First-principles data

- zinc-blende indium monophosphide in F4̄3m, under biaxial strain of -1% in the (001) plane: GFN1-xTB (tight binding) (remark: without LO-TO splitting) highest Γ-point phonon frequency 338 cm⁻¹ [measured: unstrained InP (zinc blende (B3), F-43m): highest zone-centre phonon 306.9 cm⁻¹ (confocal micro-Raman)]
- BiSBr, sheet, +1.5% biaxial strain in its plane: DFT (PBE) lowest zone-center optical phonon frequency (negative if imaginary) -55.62 cm⁻¹